Computed values

| compound | space group | case | theory | remark | calculated energy band gap [eV] | experiment |
|---|---|---|---|---|---|---|
| matlockite-type FIPb | - | - | DFT-PBE | - | 2.29 | - |
| Bi2Sb4Te9 | P-3m1 | -4.5% biaxial strain in the (0001) plane | r2SCAN+D3(BJ) | doubtful: the gap is so narrow that the bands may be crossed or inverted | 0.09 | - |
| MgO3Zn2 | I-4m2 | -2.4% biaxial strain in the (001) plane | hybrid DFT (HSE06) | - | 3.16 | MgO3Zn2 (alloy, P63mc): band gap 3.99 eV (film, optical transmission) |
| Se2Zr | - | two-dimensional structure, -1.2% uniaxial strain along a shortest lattice vector | DFT-PBE | - | 0.39 | - |
| Mg3O8Zn5 | Cm | -1% uniaxial strain along [100] | PBE0@PBE | - | 4.10 | - |
| CGe3PbSi3 | Pmm2 | - | LAK | - | 0.00 | - |
| Al2AsGa2P3 | R3m | - | DFT-PBE | - | 1.25 | - |
| PtS2Se2W | C2/m | - | hybrid DFT (HSE06) | - | 0.00 | - |
| AuBiCuSn | Pmm2 | - | DFT-PBE | - | 0.00 | - |
| zinc-blende GaN | F-43m | +0.75% uniaxial strain along [001] | GW (G0W0 from PBE) | - | 2.38 | unstrained GaN (zincblende, F-43m): band gap 3.3 eV (extrapolated to 0 K) |
| SSeW | P-3m1 | P-3m1 order with 10% unlike pairs | GFN1-xTB (tight binding) | - | 1.45 | SSeW (P3m1): optical gap 1.9 eV (film, 1 layer, 0 K, photoluminescence) |
| monoclinic AlGaO3 | C2/m | - | HSE06@PBE | - | 5.16 | AlGaO3 (alloy, R-3c): band gap 6.45 eV (film, XPS energy-loss onset) |